crystal & symmetry & system & lab value & theory & result \\
\hline
CH7Ga3O & P-1 & at 1.5 GPa & - & LDA & calculated smallest direct gap 2.317 eV \\
Nb2O5 & Pmma & +2% biaxial strain in the (001) plane & unstrained Nb2O5 (orthorhombic T-phase, Pbam): band gap = 3.42 eV (powder, UV-vis spectroscopy) & HSE06 & calculated smallest direct gap 3.245 eV \\
NaCs$_2$NF$_6$ & Fm-3m & - & - & HSE06 & calculated smallest direct gap 4.300 eV \\
Zn$_6$MgS$_6$Se & R3m & at a pressure of 1 GPa & - & LDA & calculated smallest direct gap 1.665 eV \\
ZrLa$_2$CaO$_6$ & R-3 & - & - & DD-r²SCANH & calculated smallest direct gap 6.812 eV; median energy of the optical transitions 10.91 eV \\
C$_4$H$_6$N$_4$O$_3$S$_2$ & P-1 & at a pressure of 2 GPa & - & r²SCAN+D3(BJ)-ATM & calculated smallest direct gap 3.509 eV \\
HgLiFrTe$_2$ & I-4m2 & - & - & HSE06 & calculated smallest direct gap 1.397 eV; median energy of the optical transitions 5.163 eV \\
lutetium lithium fluoride (LiLuF$_4$) & I4$_1$/a & input structure in space group I41/a & band gap = 10.4 eV (scheelite, single crystal) & HSE06@PBE & calculated smallest direct gap 10.29 eV \\